Simulation summary

triclinic C$_8$H$_6$BrN$_3$O$_2$ (P$\bar{1}$, No. 2) by r²SCAN+rVV10 -> volume 10.5 Å³ per atom [observed: volume 11.27 Å³/atom (298 K, diffraction)]
tetragonal CaNiRh$_2$C (P4/mmm, No. 123) by r2SCAN meta-GGA -> mean Bader charge (Ca) 1.29 e, mean Bader charge (Ni) 0.14 e, mean Bader charge (Rh) -0.26 e, mean Bader charge (C) -0.92 e
tetragonal PdPt$_4$Au (P4/mmm, No. 123) by r2SCAN meta-GGA (remark: metallic, and in good metals electrons carry most of the heat) -> bulk over shear modulus 4.65, longitudinal sound speed 3.92 km/s, transverse sound speed 1.60 km/s, mean sound speed 1.82 km/s, Debye temperature 216 K, minimum lattice thermal conductivity 0.64 W/(m K)
orthorhombic C$_{13}$H$_8$N$_2$O$_5$ (Fdd2, No. 43) by r²SCAN+rVV10 -> volume 10.2 Å³ per atom
orthorhombic CaAgF$_3$ (Cmmm, No. 65) by r2SCAN meta-GGA -> mean electron mass 0.67 electron masses
rhombohedral CuAu$_6$Zn$_8$ (R$\bar{3}$, No. 148) by r2SCAN meta-GGA -> permittivity at 633 nm (ε1) -11, permittivity at 633 nm (ε2) 14
hexagonal Ba$_3$Fe$_2$TeO$_9$ (P6$_3$mc, No. 186) by r²SCAN+U -> nearest neighbours (Fe–O) 1.91 Å, nearest neighbours (Te–O) 1.93 Å, nearest neighbours (Ba–O) 2.88 Å
tetragonal Zr$_4$RhCu (I422, No. 97) by r2SCAN meta-GGA -> shear modulus 23.7 GPa, Young's modulus 66.9 GPa, Poisson ratio 0.41, density 7.61 g/cm³, hydrostatic bulk modulus 126 GPa, universal anisotropy index 0.94
La2Y3Co (P-1) by r2SCAN meta-GGA -> states at the Fermi level 0.92 per eV per atom
Y3Sb2As (I4/mmm) by r²SCAN+rVV10 -> volume 27.9 Å³ per atom
SbTe2 (P-3m1) by r²SCAN+rVV10 -> resistivity times mean free path along worst axis 15.4 ×10⁻¹⁶ Ω m²
cubic Sc$_{12}$Co$_6$Cu (Im$\bar{3}$, No. 204) by r2SCAN meta-GGA -> mean Bader basin volume (Sc) 13.9 Å³, mean Bader basin volume (Co) 23.5 Å³, mean Bader basin volume (Cu) 34.1 Å³